Benchmark for Mg5Si2O8F2 (P21/c)

### Volume
| source | value | notes |
|---|---|---|
| lab | 10.29 Å³/atom | 296 K, diffraction |
| r2SCAN | 10.45 Å³/atom | calculated |
| r2SCAN+rVV10 | 10.36 Å³/atom | calculated |
| the RPA on the volume (on r2SCAN's orbitals) | 10.48 Å³/atom | calculated |

### Density
| source | value | notes |
|---|---|---|
| lab | 3.205 g/cm³ | chondrodite, X-ray density, X-ray cell volume |
| lab | 3.136 g/cm³ | chondrodite, 298 K, X-ray diffraction |
| r2SCAN | 3.21 g/cm³ | calculated |
| r2SCAN+rVV10 | 3.24 g/cm³ | calculated |
| derived from the RPA on the volume (on r2SCAN's orbitals) | 3.204 g/cm³ | calculated |